Simulation summary

Ga<sub>2</sub>Al<sub>3</sub>P<sub>4</sub>As (space group Imm2), at 2 GPa
functional: GFN1-xTB (tight binding)
frequency of the lowest Γ-point optical mode (negative values denote imaginary frequencies): 64.33 cm^-1

Ta<sub>3</sub>W<sub>2</sub> (space group I4/mmm)
functional: LDA
remark: doubtful: it includes the strain energy of another functional's geometry
ΔH<sub>f</sub>: -0.08 eV atom⁻¹

Sr<sub>2</sub>LaTaO<sub>6</sub> (space group R-3)
functional: SevenNet-0 (machine-learned potential)
frequency of the lowest Γ-point optical mode (negative values denote imaginary frequencies): 75.50 cm^-1

germania (GeO<sub>2</sub>) (space group P2<sub>1</sub>/c), on the lattice of TiO2
functional: HSE
calculated E<sub>g</sub> (direct): 2.882 eV
experiment: unstrained GeO2 (rutile, P42/mnm): band gap = 4.68 eV (10 K, optical absorption)

HfTiSi<sub>2</sub>O<sub>8</sub> (space group C222)
functional: DD-PBE0
calculated E<sub>g</sub> (direct): 4.761 eV

Pt<sub>2</sub>B (space group P6<sub>3</sub>/mmc), +3.38% shear strain between [0001] and [11-20]
functional: HSE
remark: without LO-TO splitting
maximum zone-center phonon frequency (no LO-TO splitting): 544 cm^-1

wolframite-type MgMoO4 (space group P2/c), at 4 GPa
functional: DD-RSH-CAM
calculated E<sub>g</sub> (direct): 5.132 eV
experiment: MgMoO4 (C2/m): optical gap = 4.97 eV (the energy at which the edge's Urbach tails converge, from 100 to 500 K, by optical absorption, on a single crystal)

CdAl2SeTe3 (space group P1), -1.5% uniaxial strain along [010]
functional: r²SCAN
unit-cell parameter a: 6.147 angstrom
unit-cell edge length b: 6.085 angstrom
unit cell dimension c: 7.198 angstrom
crystallographic density D<sub>x</sub>: 4.782 g/cm^3
mean nearest-neighbor separation: 2.548 angstrom
d<sub>min</sub>(Te–first shell): 2.628 angstrom

BaPdZn<sub>2</sub>Si (space group I4mm), +1.5% shear strain between [110] and [001]
functional: r2SCAN+D3(BJ)-ATM
electronic density of states near the Fermi level (within about 0.2 eV): 0.430 states/eV per atom
strain energy E<sub>s</sub>: 0.547 meV/atom
shear stress: 0.578 GPa

K<sub>3</sub>RbBeSb<sub>2</sub> (space group R3m)
functional: r²SCAN
ε(0): 7.7

CsRbTlInO<sub>4</sub> (space group P2/m)
functional: GGA-PBEsol
mean atomic volume: 16.6 A^3/atom

TiAuAl (space group P-6m2)
functional: EAM (force field)
remark: doubtful: it relaxed to a cell whose proportions differ from the given one's by over 8%
frequency of the lowest Γ-point optical mode (negative values denote imaginary frequencies): -30.51 cm^-1

K<sub>4</sub>NiP<sub>2</sub>S<sub>8</sub> (space group P-1)
functional: GGA-PBEsol
compression modulus: 15 GPa

Mg<sub>2</sub>Zn<sub>2</sub>SeTe<sub>3</sub> (space group P-4m2)
functional: PBE0
mean atomic volume: 29.6 A^3/atom

AgHg2InSe4 (space group I-42m)
functional: HSE
mean atomic volume: 28.9 A^3/atom

ruthenium sesquisilicide (Ru<sub>2</sub>Si<sub>3</sub>) (space group I4/mmm)
functional: rev-vdW-DF2
ΔH<sub>f</sub>: -0.33 eV atom⁻¹